{"compound": "2H-CuYO2", "system": "+0.8% isotropic strain within the (10-10) plane", "method": "PBEsol", "mean atomic volume [A^3/atom]": 15.2}
{"compound": "HfSeH2", "space_group": "R-3m", "system": "-2% isotropic strain within the (0001) plane", "method": "r2SCAN+rVV10", "mean atomic volume [A^3/atom]": 12.3}
{"compound": "tetragonal silicon disulfide", "space_group": "I-42d", "system": "+1.6% isotropic strain within the (001) plane", "lab value": "unstrained SiS2 (I-42d): volume = 21.34 Å³/atom (diffraction)", "method": "PBE0-1/3", "mean atomic volume [A^3/atom]": 22.5}
{"compound": "Cd6HgSeTe6", "space_group": "R3m", "method": "r2SCAN0", "mean atomic volume [A^3/atom]": 33.9}
{"compound": "InBN2", "space_group": "P-4m2", "method": "PBEsol", "mean atomic volume [A^3/atom]": 9.9}
{"compound": "intermetallic Hf2SnBi3", "space_group": "P-4m2", "method": "PBEsol", "mean atomic volume [A^3/atom]": 25.1}
{"compound": "MgCd2ZnSe4 (magnesium cadmium zinc selenide)", "space_group": "Pm", "system": "under 2 GPa", "method": "r²SCAN", "mean atomic volume [A^3/atom]": 25.7}
{"compound": "intermetallic Ti4RhAu3", "space_group": "I4/mmm", "method": "optPBE-vdW", "mean atomic volume [A^3/atom]": 16.4}
{"compound": "Ta3Co2Rh3", "space_group": "Cmmm", "method": "PBEsol", "mean atomic volume [A^3/atom]": 14.1}
{"compound": "rubidium cadmium chloride (RbCdCl3)", "space_group": "P6_3/mmc", "system": "+0.75% isotropic strain within the (10-10) plane", "lab value": "unstrained RbCdCl3 (Pnma): volume = 26.90 Å³/atom (diffraction)", "method": "HSE06", "mean atomic volume [A^3/atom]": 30.6}
{"compound": "ordered Mg0.6Zn0.4O", "space_group": "C2/m", "system": "+1.5% isotropic strain within the (010) plane", "method": "rigid-ion Morse (force field)", "mean atomic volume [A^3/atom]": 9.5}
{"compound": "LuInF4 (lutetium indium fluoride)", "space_group": "C2/c", "method": "PBEsol", "mean atomic volume [A^3/atom]": 17.9}
{"compound": "ScIn2N3 (scandium indium nitride)", "space_group": "Imm2", "method": "PET-OMat-S (machine-learned potential)", "mean atomic volume [A^3/atom]": 15.6}
{"compound": "Be3CdS4 (beryllium cadmium sulfide)", "space_group": "P-43m", "method": "r²SCAN", "mean atomic volume [A^3/atom]": 17.0}
{"compound": "B2Al2P3Sb", "space_group": "R3m", "method": "mBEEF", "mean atomic volume [A^3/atom]": 16.4}
{"compound": "L12 Pd3V", "lab value": "Pd3V (I4/mmm): volume = 14.34 Å³/atom (diffraction)", "method": "MEAM (force field)", "remark": "not the ground state", "mean atomic volume [A^3/atom]": 14.5}
{"compound": "ordered Mg0.5Zn0.5O", "space_group": "Pmmn", "system": "-0.75% isotropic strain within the (100) plane", "method": "LDA", "mean atomic volume [A^3/atom]": 9.1}
{"compound": "pyrochlore lutetium stannate", "method": "vdW-DF2", "mean atomic volume [A^3/atom]": 13.5}
{"compound": "Sc3C2", "space_group": "R-3m", "method": "HISS", "mean atomic volume [A^3/atom]": 16.9}
{"compound": "ordered In0.5Al0.5Cl3", "space_group": "C2", "system": "-0.5% isotropic strain within the (001) plane", "method": "BEEF-vdW", "mean atomic volume [A^3/atom]": 26.3}
{"compound": "intermetallic TiPtCu2", "space_group": "P4/mmm", "method": "PET-OMat-S (machine-learned potential)", "mean atomic volume [A^3/atom]": 14.0}
{"compound": "intermetallic V9Ti2Re", "space_group": "Cmmm", "method": "PBEsol", "mean atomic volume [A^3/atom]": 13.6}
{"compound": "VTiCN", "space_group": "R3m", "method": "vdW-DF2", "mean atomic volume [A^3/atom]": 9.9}
{"compound": "KYS2", "space_group": "P-3m1", "lab value": "KYS2 (R-3m): volume = 25.54 Å³/atom (293 K, diffraction)", "method": "LDA", "mean atomic volume [A^3/atom]": 24.4}
{"compound": "rock-salt indium phosphide", "space_group": "Fm-3m", "lab value": "InP (F-43m): volume = 25.27 Å³/atom (diffraction)", "method": "PET-OMat-S (machine-learned potential)", "mean atomic volume [A^3/atom]": 21.2}
{"compound": "silver thiophosphate (Ag3PS4)", "space_group": "Pmn2_1", "lab value": "volume = 21.32 Å³/atom (diffraction)", "method": "PET-MAD-S 1.6 (machine-learned potential)", "mean atomic volume [A^3/atom]": 21.3}
{"compound": "C3BrN", "space_group": "P2_1/m", "system": "under 1 GPa", "method": "rVV10", "mean atomic volume [A^3/atom]": 17.1}
{"compound": "intermetallic NbRuIrCo", "space_group": "Pmmm", "method": "PBEsol", "mean atomic volume [A^3/atom]": 13.6}
{"compound": "NaFeS3 (sodium iron sulfide)", "space_group": "R-3", "method": "PBEsol", "mean atomic volume [A^3/atom]": 18.6}
{"compound": "ScIn3N4", "space_group": "P-43m", "method": "HSE06", "mean atomic volume [A^3/atom]": 15.2}
{"compound": "intermetallic LuIr", "space_group": "P6_3/mmc", "system": "-1.2% axial strain in the [0001] direction", "lab value": "unstrained LuIr (Pm-3m): volume = 18.46 Å³/atom (diffraction)", "method": "r2SCAN+D3(BJ)+SOC", "mean atomic volume [A^3/atom]": 21.3}
{"compound": "platinum dioxide (PtO2)", "space_group": "R-3m", "method": "r2SCAN+rVV10", "mean atomic volume [A^3/atom]": 11.9}